| Crystal | Space group | System | Functional | Remark | Result | expt. |
|---|---|---|---|---|---|---|
| Heusler GeLiPd2 | Fm-3m | - | PBE+D3 | - | speed of sound for longitudinal waves 4.58 km/s; transverse speed of sound 2.00 km/s; Debye temperature 266 K | Debye temperature = 244 K (from the heat capacity's T³ term, on a polycrystal) |
| rhombohedral titanium trifluoride | - | - | BLYP | - | V/N 15.7 Å³/atom | volume = 14.53 Å³/atom (diffraction) |
| CsCuS6 | P-1 | - | revTPSS | it relaxed far from the starting structure | calculated direct band gap 1.54 eV | band gap = 2.2 eV |
| akimotoite (MgSiO3) | R-3 | - | r2SCAN+D4 | - | V/N 8.7 Å³/atom | volume = 8.75 Å³/atom (diffraction) |
| half-Heusler BiLuPt | - | - | BEEF-vdW | - | lattice parameter along the a axis 6.728 Å | a = 6.58 Å (half-Heusler (MgAgAs type), single crystal, X-ray diffraction) |
| pseudowollastonite-type strontium metasilicate | - | - | BEEF-vdW, with its ensemble's spread | - | E_f -3.07 eV/atom | formation enthalpy = -1633.9 kJ/mol, or -3.3868 eV/atom (298 K) |
| 3R-zirconium dichloride | R3m | - | r2SCAN+rVV10 | - | lattice parameter along the a axis 3.389 Å; lattice constant c 19.378 Å | a = 3.38 Å (3-layer polytype) |
| YbTe | Fm-3m | - | DFT (PBE) | - | E_f -1.51 eV/atom | - |
| AuCu3-type LaPd3 | - | - | PBE0 | - | V/N 18.6 Å³/atom | volume = 18.85 Å³/atom (diffraction) |
| alpha-strontium phosphate | R-3m | - | r2SCAN+rVV10 | - | V/N 12.6 Å³/atom | volume = 12.69 Å³/atom (diffraction) |
| rhombohedral samarium | - | - | r2SCAN+D4 | - | speed of sound for longitudinal waves 2.94 km/s; transverse speed of sound 1.74 km/s; Debye temperature 176 K | longitudinal speed of sound = 2.875 km/s (293 K), transverse speed of sound = 1.618 km/s (293 K), Debye temperature = 169 K (low-temperature limit) |
| zircon-type ytterbium phosphate | - | - | LAK | - | E_f -3.12 eV/atom | formation enthalpy = -1937 kJ/mol (powder, 298 K, oxide-melt drop solution calorimetry) |
| AlC3Ta4 | P6_3/mmc | - | HSE06+D3 | - | E_f -0.65 eV/atom | - |
| tetragonal germanium dioxide | - | - | LAK | - | lattice parameter along the a axis 4.439 Å; lattice constant c 2.892 Å | a = 4.407, c = 2.862 Å (diffraction) |
| magnesiochromite (magnesium chromite) | - | - | HSEsol | - | V/N 10.1 Å³/atom | volume = 10.33 Å³/atom (diffraction) |
| rhombohedral Bi2Se3 | R-3m | - | RPBE | it relaxed far from the starting structure | V/N 37.5 Å³/atom | volume = 28.38 Å³/atom (diffraction) |
| monoclinic MoO2 | P21/c | - | HSE06+D3 | in its own antiferromagnetic order | net magnetic moment μ 0.00 μ_B/atom | - |
| xenotime erbium phosphate | - | - | r2SCAN, harmonic | - | highest Γ phonon frequency (with NAC) 1192 cm^-1 | - |
| cubic cobalt(II,III) oxide | - | - | MS2 | - | calculated direct band gap 1.89 eV | - |
| A15 trichromium silicide | - | - | DFT (PBE) | - | shear modulus of a randomly oriented polycrystal 155 GPa; polycrystalline Young's modulus E 384 GPa; isotropic transverse contraction ratio 0.241; stiffness matrix element C11 481 GPa; stiffness matrix element C12 130 GPa; stiffness matrix element C13 130 GPa | shear modulus = 137 GPa, Young's modulus = 342 GPa (single crystal, Voigt-Reuss mean of ultrasonic elastic constants), Poisson's ratio = 0.286, C11 = 416 GPa, C12 = 98.7 GPa |
| reedmergnerite (BNaO8Si3) | - | - | revPBE+D3 | - | V/N 11.4 Å³/atom | volume = 11.33 Å³/atom (diffraction) |
| wolframite-type magnesium tungstate | P2/c | - | PBEsol, under hydrostatic pressure | - | bulk modulus B 142 GPa | bulk modulus = 144 GPa (single crystal, high-pressure single-crystal diffraction of Macavei and Schulz) |
| thorium disilicide (ThSi2) | P6/mmm | - | BEEF-vdW | - | V/N 20.4 Å³/atom | volume = 20.38 Å³/atom (diffraction) |
| lanthanum copper oxyselenide (LaCuOSe) | P4/nmm | using the r²SCAN-relaxed structure | DD-r2SCANH with spin-orbit coupling | - | calculated direct band gap 2.80 eV | band gap = 2.82 eV (tetragonal, direct) |